Simulation summary

Calculations on Na2Zn2O3 (sodium zinc oxide) in P43212 (+1% biaxial strain in the (100) plane) with DFT-LDA yield an electron effective mass of 0.24 electron masses.
Measurements on InAs (F-43m) at ambient pressure find an electron mass of 0.022 m_e. With MS2, we obtain for InAs (indium arsenide) in F-43m (at 3 GPa) (remark: doubtful: the gap is so narrow that the bands may be inverted) an electron effective mass of 0.02 electron masses.